Computed values

compound  symmetry  system  method  remark  result  observed
monoclinic Pt6CoPdSi8  Pm  -  PBE  -  calculated bandgap energy 0.00 eV  -
CaSb2  Cmcm  neutral O interstitial, 30-atom cell  PBE+D3  -  electronic density of states near the Fermi level (within about 0.4 eV) 0.263 states/eV per atom  -
trigonal TiS2  P-3m1  -  r²SCAN  doubtful: it includes the strain energy of another functional's geometry  enthalpy of formation -1.50 eV per atom  formation enthalpy = -407 kJ/mol (powder, thermochemical tables of Kubaschewski et al.)
cubic perovskite CsMgF3  -  -  vdW-DF-C09  -  ω_max(Γ) of the simulation cell 404.8 1/cm  -